First-principles data

crystal	space group	case	functional	remark	highest optical phonon frequency at Γ [1/cm]	experiment
YSc2N3	Immm	-	r2SCAN meta-GGA	without LO-TO splitting	556	-
rutile ZnF2	-	uniaxially strained by +0.8% along [100]	DFT (PBEsol)	without LO-TO splitting	505	unstrained ZnF2 (rutile, P42/mnm): highest zone-centre phonon 522 cm⁻¹ (B2g Raman)
Fe2Co3Ag3	#99	-	EAM (force field)	without LO-TO splitting	264	-
NiAs-type MoN	P63/mmc	+1% uniaxial strain along [0001]	DFT (PBEsol)	without LO-TO splitting	568	-
Na2O	#224	-	RPBE	without LO-TO splitting	395	-
Sn2GeSiO8	P2/m	-1% biaxial strain in the (001) plane	DFT (PBEsol)	without LO-TO splitting	842	-
LuGaO3	R3c	-	DFT (PBE)	without LO-TO splitting	611	-
NaCl-type InTe	-	pressurized to 4 GPa	r²SCAN+D3(BJ)	without LO-TO splitting	109	-
NaSnP	#186	biaxial ε_∥ = +3%, (10-10) plane	r2SCAN meta-GGA	without LO-TO splitting	316	-
ZrSe2	-	sheet	DFT (PBE)	without LO-TO splitting	249	-
matlockite-type BaFCl	#129	-	DFT (PBE)	without LO-TO splitting	285	-
Mg3Sb2	P-3m1	-	r2SCAN meta-GGA	without LO-TO splitting	251	-
SnGeSi2O8	#71	pressurized to 6 GPa	DFT (PBEsol)	without LO-TO splitting	909	-
CaAl2Si2	P-3m1	+2% biaxial strain in the (0001) plane	r2SCAN meta-GGA	without LO-TO splitting	362	-
Bi2OSeCl2	#115	in the unit cell of Bi2OSCl2	SevenNet-l3i5 (machine-learned potential)	without LO-TO splitting	260	-
YF3	P-3m1	at 12 GPa	DFT (PBEsol)	without LO-TO splitting	523	YF3 (Pnma) at ambient pressure: highest zone-centre phonon 514 cm⁻¹ (295 K, polarized Raman)
YAlN2	#123	-	PET-MAD-S 1.6 (machine-learned potential)	without LO-TO splitting	617	-
ordered Mg0.5Zn0.5O	#156	-	revPBE	without LO-TO splitting	510	-
hcp Co	#194	biaxial ε_∥ = -1.5%, (0001) plane	SevenNet-l3i5 (machine-learned potential)	without LO-TO splitting	237	-
VWSi4	#12	-	PET-MAD-S 1.6 (machine-learned potential)	without LO-TO splitting	452	-
ordered Si0.5Ge0.25Sn0.25	#25	[100], [001] shear strain component = +4.5%	GFN1-xTB (tight binding)	without LO-TO splitting	459	-
Cd2AsI	#156	[0001], [1-100] shear strain component = +4.5%	PBE+D3(BJ)	without LO-TO splitting	207	-
SnSi2Ge3	#119	biaxial ε_∥ = +2%, (001) plane	DFT (PBEsol)	without LO-TO splitting	369	-
Nb2CoNi	#47	-	PET-OMat-S (machine-learned potential)	without LO-TO splitting	264	-
Al4TeSe2S	#156	in the unit cell of Ga4TeSe2S	PBE+D3(BJ)	without LO-TO splitting	460	-
AgLi7O4	#166	-	MACE-MPA-0 (machine-learned potential)	without LO-TO splitting	796	-
Ta2VCN2	#156	-	SevenNet-l3i5 (machine-learned potential)	without LO-TO splitting	782	-
CoCu	Pm-3m	-	SevenNet-0 (machine-learned potential)	without LO-TO splitting	239	-
TaS2	-	two-dimensional structure	DFT (PBEsol)	without LO-TO splitting	396	-
GeSi2N4	P21/m	-	DFT (PBEsol)	without LO-TO splitting	1010	-
GaSe	-	two-dimensional structure	PBE+D3	without LO-TO splitting	308	-
ScBN2	#156	-	PET-MAD-S 1.6 (machine-learned potential)	without LO-TO splitting	1113	-